crystal & space group & experiment & method & remark & enthalpy of formation [eV/atom] \\
\hline
Pd5Au & P4/mmm & - & PET-OMat-S (machine-learned potential) & - & -0.03 \\
Sc4RuPd2Zn & R-3m & - & PBEsol & - & -0.70 \\
SrYZn2Ga2 & P-3m1 & - & HSE06 & doubtful: it includes the strain energy of another functional's geometry & -0.54 \\
SrRuS3 & Pnma & - & HSE06 & doubtful & -0.92 \\
RbSbTe2 & R3m & - & HSE06 & - & -0.56 \\
BaAu2Pb2 & P21/m & - & r2SCAN & - & -0.55 \\
LaPt4Al2 & I4/mmm & - & LDA & doubtful: it includes the strain energy of another functional's geometry & -0.93 \\
La2Ru3CoAl4 & P-4m2 & - & PBEsol & - & -0.37 \\
CeLi2Au3 & P4/mmm & - & PBEsol & - & -0.52 \\
NaLi2Rh3O6 & R-3 & - & optB88-vdW & doubtful: it includes the strain energy of another functional's geometry & -1.37 \\
Ag2CdSiSe2Te2 & C2 & - & LDA & doubtful: it includes the strain energy of another functional's geometry & -0.16 \\
Hf2TaS5Te & P3m1 & - & rMS-RPBEl & doubtful: it includes the strain energy of another functional's geometry & -1.13 \\
WCo2Cu & I4/mmm & - & TM & - & 0.07 \\
In2S2Se & R-3m & - & r2SCAN+D3(BJ) & - & -0.75 \\
MnCoCu2Te4 & P-42m & - & PET-OMat-S (machine-learned potential) & - & -0.09 \\
CuIn6Sb2 & P-62m & - & PET-OMat-S (machine-learned potential) & - & 0.02 \\
CaInGaTe4 & I-4 & - & r2SCAN & doubtful: it includes the strain energy of another functional's geometry & -0.77 \\
ZrPd2Cu & I4/mmm & - & PBEsol & - & -0.63 \\
Ta3Tl2S6 & R32 & - & PET-MAD-S 1.6 (machine-learned potential) & - & -1.15 \\
ordered YSe0.8S0.2 & I4/mmm & - & r2SCAN & - & -2.08 \\
Ba2GaNbO6 & Fm-3m & - & r2SCAN & - & -2.99 \\
Cd2ScPd3 & P4/mmm & - & PBEsol & - & -0.61 \\
cubic LaFeO3 & Pm-3m & LaFeO3 (Pnma): formation enthalpy = -1351 kJ/mol (compiled experimental thermochemistry) & r2SCAN & - & -2.67 \\
Be3Zn3S4Te2 & P3m1 & - & HSE06 & - & -0.79 \\